First-principles data

We ran DFT-PBE on orthorhombic Ti3NiSi4 in No. 25 and found that its density of states N(E) averaged over approximately E_F ± 0.2 eV is 0.562 states/eV per atom.

We ran DFT-r2SCAN on rhombohedral HgGaTe2 in No. 166 and found that its ⟨v_F⟩ is 11.64 10⁵ m/s.

When cubic Ca2SnPbO6 in No. 225 is calculated with MACE-MPA-0+D3(BJ) (machine-learned potential), the lowest optical phonon frequency at Γ (imaginary shown as negative) is -252.8 cm^-1.

We ran SCAN on trigonal Ru2PtNi in No. 156 and found that its density of states N(E) averaged over approximately E_F ± 0.2 eV is 1.206 states/eV per atom and its ⟨v_F⟩ is 3.351 10⁵ m/s.

In the lab, unstrained ZrSiO4 (body-centred tetragonal, I41/amd) shows a band gap of 6.5 eV (approximate). When cubic ZrSiO4 in No. 216 (keeping the TiSiO4 lattice) is calculated with DFT-HSE06, the computed energy band gap is 6.5 eV.

When trigonal Ga4Te3S in No. 156 ((0001)-plane biaxial strain: -3%) is calculated with PBE+D3(BJ), the perpendicular strain ε_⊥ along the (0001) normal is 1.768 %.

We ran PBE+D3(BJ) on monoclinic W4S7Se in No. 6 (+0.5% uniaxial deformation along [010]) (remark: doubtful) and found that its effective mass of electrons is 0.62 m_e.

We ran DFT (LDA) on trigonal W2SeTe3 in No. 164 (P-3m1 atomic arrangement with 5% mixed pairs) (remark: doubtful: it includes the strain energy of another functional's geometry) and found that its configurational energy relative to the ordered P3m1 structure containing 20% unlike pairs is 1.643 meV per atom.

When orthorhombic Fe3Co7 in No. 38 ((001)-plane biaxial strain: +2%) is calculated with EAM (force field), the E_strained − E_unstrained is 5.828 meV per atom and the average in-plane stress (tensile positive) is 3.892 GPa.

We ran DFT-PBE on CaMgCl4 in P4/mmm and found that its computed energy band gap is 3.3 eV.

When rhombohedral PbGeAs2 in No. 160 is calculated with PBE+D3(BJ), the volume is 30 Å³/atom.

Experiment gives unstrained LiNbO3 (R-3) a highest zone-centre phonon of 738 cm⁻¹ (powder, Raman scattering). We ran DFT-PBE on ferroelectric LiNbO3 (+0.8% uniaxial deformation along [11-20]) (remark: without LO-TO splitting) and found that its highest phonon wavenumber at q = 0 (without LO–TO splitting) is 857 cm^-1.

When tetragonal Hg4S3Te in No. 121 (+2.4% biaxial strain parallel to (001), zero out-of-plane strain) is calculated with DFT-PBEsol, the average nearest-neighbor distance is 2.627 Å, the shortest Te–neighbor distance in the first coordination shell is 2.796 Å and the longest Te bond length in the first coordination shell is 2.823 Å.

When K2PtCl6 (Fm-3m) is measured, the volume is 25.18 Å³/atom (98 K, diffraction). When antifluorite K2PtCl6 is calculated with MACE-MPA-0 (machine-learned potential), the volume is 28 Å³/atom.

When unstrained AlAs (zinc blende, F-43m) is measured, the highest zone-centre phonon is 363 cm⁻¹ (Raman). When wurtzite AlAs in P63mc (on the lattice of GaAs) is calculated with PET-OMAD-S (machine-learned potential) (remark: without LO-TO splitting), the highest phonon wavenumber at q = 0 (without LO–TO splitting) is 357 cm^-1.

When orthorhombic AlMo in No. 65 is calculated with DFT-r2SCAN, the density of states N(E) averaged over approximately E_F ± 0.2 eV is 0.520 states/eV per atom.

When tetragonal HfZrN2 in No. 123 ((001)-plane biaxial strain: +1.6%) is calculated with DFT-PBEsol, the perpendicular strain ε_⊥ along the (001) normal is -0.684 %.

When tetragonal SnTiO3 in P4mm is calculated with DFT-PBE (remark: doubtful), the effective mass of electrons is 1.03 m_e.

When monoclinic In3Al2P3As2 in No. 8 ((001)-plane biaxial strain: +0.75%) is calculated with DFT-PBEsol, the effective mass of electrons is 0.08 m_e.

We ran PET-OMat-S (machine-learned potential) on cubic CdHF in No. 216 (remark: without LO-TO splitting) and found that its highest phonon wavenumber at q = 0 (without LO–TO splitting) is 525 cm^-1.

We ran DFT-PBEsol on tetragonal ScBa2TaO6 in No. 123 (P4/mmm atomic arrangement with 67% mixed pairs) and found that its formation energy is -3.3 eV per atom.

When monoclinic LuTaS2Se2 in No. 6 is calculated with r2SCAN+D3(BJ), the ρ_calc is 6.780 g/cm3, the average nearest-neighbor distance is 2.521 Å, the length of lattice vector a is 5.946 Å, the lattice parameter b is 3.667 Å, the c-axis lattice parameter is 6.494 Å and the β (conventional cell) is 90.48 degrees.

When trigonal La5YO9 in No. 156 (under +6.75% shear between [0001] and [1-100]) is calculated with SevenNet-0 (machine-learned potential), the E_strained − E_unstrained is 11.63 meV per atom and the tangential stress is 3.433 GPa.

We ran HSE06@PBE on a 2D sheet of WMoS4 and found that its E_vac − E_CBM is 3.6 eV.

Experimentally, TiC (Fm-3m) has a volume of 10.13 Å³/atom (diffraction). When zinc-blende TiC in F-43m is calculated with PET-OMat-S (machine-learned potential), the volume is 13 Å³/atom.

We ran HSE06@PBE on rhombohedral SnSi3 in No. 160 and found that its computed energy band gap is 0.7 eV.

Experiment gives unstrained CaSi2 (P-3m1) a volume of 22.25 Å³/atom (diffraction). We ran DFT-PBEsol on 3R-CaSi2 in No. 166 ((0001)-plane biaxial strain: -1.2%) and found that its volume is 21 Å³/atom.

In experiments on AgMg (Pm-3m), the formation enthalpy is -37 kJ/mol. We ran DFT (LDA) on cubic AgMg in No. 221 and found that its formation energy is -0.3 eV per atom.

When trigonal Al2AsSb in No. 156 is calculated with PBE+D3(BJ), the lowest optical phonon frequency at Γ (imaginary shown as negative) is 52.26 cm^-1.

We ran DFT-PBEsol on orthorhombic Pt2CoGe2 in No. 38 (pressurized to 2.5 GPa) and found that its volume is 15 Å³/atom.

We ran DFT-PBE on rhombohedral Sn2CGe in No. 160 and found that its formation energy is 0.7 eV per atom.

In the lab, unstrained GaS (P63/mmc) shows a volume of 21.57 Å³/atom (diffraction). When rhombohedral GaS in No. 166 ((0001)-plane biaxial strain: -1.2%) is calculated with SevenNet-0+D3(BJ) (machine-learned potential), the volume is 21 Å³/atom.